Calculations on trigonal Au9 Hf1 Nb2 in P-3m1, No. 164 with MACE-MPA-0 (machine-learned potential) yield a bulk modulus of 148 GPa.

Calculations on TlMgZnBO3Br2 in R3 with DFT-PBEsol yield a bulk modulus of 36 GPa.

With PET-OMAD-S (machine-learned potential), we obtain for SnSi3S8 in P-4 a bulk modulus of 21 GPa.

With PET-OMAD-S (machine-learned potential), we obtain for tetragonal Ba1 Na2 Sb2 Sr1 in P-4m2, No. 115 a bulk modulus of 24 GPa.

With DFT (LDA), we obtain for rhombohedral Li3 S3 Sb1 Te1 in R3m, No. 160 a bulk modulus of 9 GPa.

With DFT-PBEsol, we obtain for orthorhombic Al1 Ga1 In1 P3 in Imm2, No. 44 a bulk modulus of 79 GPa.

Calculations on monoclinic La1 O12 Ta2 Y4 in Cm, No. 8 with SevenNet-l3i5 (machine-learned potential) yield a bulk modulus of 146 GPa.

With MACE-MPA-0 (machine-learned potential), we obtain for cubic Ag4 Mg1 Sn1 in F-43m, No. 216 a bulk modulus of 62 GPa.

Calculations on trigonal N6 Nb1 Ti5 in P-3m1, No. 164 with DFT-PBEsol yield a bulk modulus of 306 GPa.

With DFT-PBEsol, we obtain for HfRuCoGa in F-43m a bulk modulus of 210 GPa.

With DFT-PBEsol, we obtain for orthorhombic Ca2 Ni1 Pd1 Zn1 in Imm2, No. 44 a bulk modulus of 69 GPa.

Calculations on tetragonal Al1 C1 In1 Sc2 in P4/mmm, No. 123 with DFT-PBEsol yield a bulk modulus of 111 GPa.

In the lab, AlAsO4 (low-quartz type, P3121) shows a bulk modulus of 36 GPa (single crystal, single-crystal X-ray diffraction in diamond-anvil cell). With PET-OMat-S+D3(BJ) (machine-learned potential), we obtain for tetragonal aluminum orthoarsenate (AlAsO$_{4}$) in I4$_{1}$md, No. 109 a bulk modulus of 209 GPa.

Calculations on orthorhombic Ba1 Eu1 Ge4 Ir2 Ru2 in C222, No. 21 with DFT-r2SCAN yield a bulk modulus of 90 GPa.

Calculations on trigonal Ca1 Cl6 La1 Na1 in P3, No. 143 with PET-MAD-S 1.6 (machine-learned potential) yield a bulk modulus of 41 GPa.

Calculations on cubic C4 Ge3 Si1 in P-43m, No. 215 with PET-OMAD-S (machine-learned potential) yield a bulk modulus of 187 GPa.

Calculations on tetragonal Ga1 Ni2 Ti3 in P4/mmm, No. 123 with MACE-MPA-0 (machine-learned potential) yield a bulk modulus of 128 GPa.

With HISS, we obtain for orthorhombic Co4 Ge4 Lu1 Y1 in Cmmm, No. 65 a bulk modulus of 152 GPa.

With EAM (force field), we obtain for orthorhombic Mg1 Pt6 Ta1 in Cmmm, No. 65 a bulk modulus of 191 GPa.

Calculations on Ca2Au2AsBi in P3m1 with DFT-HSE06 yield a bulk modulus of 47 GPa.

Calculations on tetragonal Pd1 Pt1 Zn1 in I4mm, No. 107 with DFT-PBEsol yield a bulk modulus of 205 GPa.

With DFT (LDA), we obtain for cubic Lu3 Mg1 O1 in Pm-3m, No. 221 a bulk modulus of 91 GPa.

Calculations on tetragonal Cd1 Rh10 Zn1 in I4/mmm, No. 139 with DFT-PBEsol yield a bulk modulus of 244 GPa.

Calculations on orthorhombic As1 Be2 N3 in Cmc2$_{1}$, No. 36 with PET-OMAD-S (machine-learned potential) yield a bulk modulus of 190 GPa.